crystal	space group	case	experiment	functional	formation energy [eV/atom]
Ru2ZrTh	Fm-3m, cubic	-	-	DFT (PBEsol)	-0.35
VO2F	C2/m	-	-	r²SCAN+U	-2.42
Si3Se5S	P42/m, tetragonal	-	-	DFT (r2SCAN)	-0.54
calcium pyroniobate	Cc, monoclinic	-	Ca2Nb2O7 (P21): formation enthalpy -3346 kJ/mol (298.15 K)	DFT (r2SCAN)	-3.16
niobium oxynitride	Pca21, orthorhombic	-	-	DFT (r2SCAN)	-1.94
MnCoGe2	P21	-	-	DFT (r2SCAN)	-0.01
ZnHgTe2	Pna21, orthorhombic	-	-	hybrid DFT (HSE06)	-0.44
Cu2Cs2GeSe4	Ibam, orthorhombic	-	-	hybrid DFT (HSE06)	-0.76
Th3PoO8	Cm	-	-	DFT (r2SCAN)	-3.40
MgZr3N4	I4/mmm	-	-	DFT (r2SCAN)	-1.80
Y2Ba4NaB8O18Cl3	P42nm, tetragonal	-	-	DFT (r2SCAN)	-2.93
VAu3Te4	P-43m, cubic	-	-	r²SCAN+rVV10	-0.14
SrPd2Sn	R-3m	-	-	DFT (PBEsol)	-0.70
Mo3ScKO8	P63mc, hexagonal	-	-	r²SCAN+U	-2.17
MoLiN2	R3m, rhombohedral	-	MoLiN2 (R3): formation enthalpy -390 kJ/mol (high-temperature calorimetry)	DFT (r2SCAN)	-0.61
Ag2PdLi2	R-3m, rhombohedral	-	-	DFT (r2SCAN)	-0.22
IrPt3NaCs2Te6	R-3m, rhombohedral	-	-	r²SCAN+rVV10	-0.70
K4PbGe3	P-43n	-	-	DFT (r2SCAN)	-0.30
Sr2NiO3	Immm	-	-	DFT (r2SCAN)	-2.40
SnSb4As3	R3m, rhombohedral	-	-	DFT (r2SCAN)	0.01
NpK2O4	I4/mmm, tetragonal	-	NpK2O4 (phase not stated): formation enthalpy -1784.3 kJ/mol, or -2.6419 eV/atom (298.15 K)	r²SCAN+U	-2.67
Th3GeO8	P4/nbm, tetragonal	-	-	hybrid DFT (HSE06)	-3.44
Li4CaGe4	Cmmm	no spin	-	DFT (r2SCAN)	-0.26
OsWHf2	Fm-3m, cubic	-	-	DFT (r2SCAN)	-0.23